DFT results

We ran PBEsol on yttrium iridium gallium antimonide (Y3Ir2Ga2Sb2) [No. 12] and found that its shortest Ga–X distance (X in the first shell) is 2.504 Å and its longest Ga–neighbour distance in the first coordination sphere is 2.504 Å.
We ran vdW-DF-cx on tantalum tin platinum sulfide (TaSnPtS6) [No. 156] and found that its computed band gap is 0.00 eV.
We ran r2SCAN on intermetallic W7Re [No. 115] and found that its volumetric mass density is 19.07 g/cc, its mean nearest-neighbor separation is 2.594 Å, its lattice constant a is 5.039 Å, its unit-cell parameter c is 5.052 Å and its mean distance d_avg of the 14 nearest atoms from the Re site is 2.931 Å.
When a 2D form of ScSbSeTe2 is calculated with PBE (remark: doubtful), the VBM depth below vacuum is 5.73 eV.
We ran PBEsol on ScGaN2 [C2/m] and found that its computed band gap is 1.14 eV.
We ran LDA on scandium nitride [No. 225] and found that its volumetric mass density is 4.487 g/cc, its mean nearest-neighbor separation is 2.218 Å, its lattice constant a is 4.436 Å and its mean distance d_avg of the 6 nearest atoms from the Sc site is 2.218 Å. As measured, it has a density of 4.21 g/cm³ (cubic, theoretical density) and a = 4.496 Å (face-centred cubic).
When Mo5Ag [P2/m] is calculated with PBE, the volume per atom is 16.1 Å³ per atom.
When In2GeSiO7 [Cm] (-2.4% biaxial strain in the (010) plane) is calculated with SevenNet-l3i5 (machine-learned potential), the E_strain is 8.002 meV/atom and the mean in-plane normal stress in the tension-positive convention is -3.991 GPa.
We ran MACE-MPA-0 (machine-learned potential) on C15 ZrFe2 [Fd-3m] (-1.5% uniaxial strain along [110]) and found that its volume per atom is 14.6 Å³ per atom. In experiments on unstrained ZrFe2 (Fd-3m), the volume is 14.83 Å³/atom (diffraction).
When cubic Laves phase LuAl2 [Fd-3m] is calculated with r2SCAN, the formation energy from the elements is -0.55 eV/atom.
When cesium lithium lead iodide (Cs2LiPb3I9) [No. 164] is calculated with PBE, the computed band gap is 1.52 eV.
When orthorhombic dimolybdenum carbide (at 5 GPa) is calculated with PBE, the volume per atom is 12.4 Å³ per atom.
When TiMoH [Cm] is calculated with PBEsol, the shortest Ti–X distance (X in the first shell) is 1.887 Å and the longest Ti–neighbour distance in the first coordination sphere is 1.887 Å.
We ran SevenNet-l3i5 (machine-learned potential) on InGaSe2 [P4/mmm] and found that its elastic stiffness coefficient c44 is 16.97 GPa, its Poisson's ratio from the Hill-averaged bulk and shear moduli is 0.308, its longitudinal wave velocity of the polycrystalline aggregate is 3.548 km/s, its S-wave velocity of the polycrystalline material is 1.870 km/s and its Debye temperature derived from elastic moduli is 215.7 K.
When cesium zinc tin selenide (Cs6ZnSnSe6) [No. 8] is calculated with PBE0@PBE, the computed band gap is 3.21 eV.
When cesium chromium aluminum oxide (Cs2Cr2Al2O7) [No. 44] is calculated with PBE+U, the largest local magnetic moment (spin contribution) is 2.040 Bohr magnetons.
We ran PET-OMat-S (machine-learned potential) on Mg3Hg3As2P [No. 174] (remark: without LO-TO splitting) and found that its highest optical phonon frequency at Γ is 261 1/cm.
When SrLaZnTaO6 [No. 216] is calculated with MACE-MPA-0+D3(BJ) (machine-learned potential), the volume per atom is 12.9 Å³ per atom.
When intermetallic TiMoRu2 [No. 123] (+1% uniaxial strain along [001]) is calculated with PBE, the volume per atom is 14.8 Å³ per atom.
We ran PBE+D3(BJ) on NbS2Cl2 [No. 12] (-1.6% uniaxial strain along [100]) and found that its E_strain is 1.499 meV/atom and its uniaxial normal stress (compression negative) is -1.106 GPa.
We ran MACE-MPA-0 (machine-learned potential) on InGaS3 [R-3] (+0.75% uniaxial strain along [0001]) and found that its volume per atom is 20.7 Å³ per atom.
We ran HSE06 on ZrGeO4 [Cmmm] and found that its computed E_g (direct) is 2.951 eV.
We ran SCAN on intermetallic CuSn4 [No. 68] and found that its DOS within ~0.2 eV of E_F is 0.432 states/eV per atom.
We ran PBE on intermetallic Mn3Co6Ga2Sn [No. 164] (remark: doubtful) and found that its DOS within ~0.4 eV of E_F is 0.716 states/eV per atom and its largest local magnetic moment (spin contribution) is 2.905 Bohr magnetons.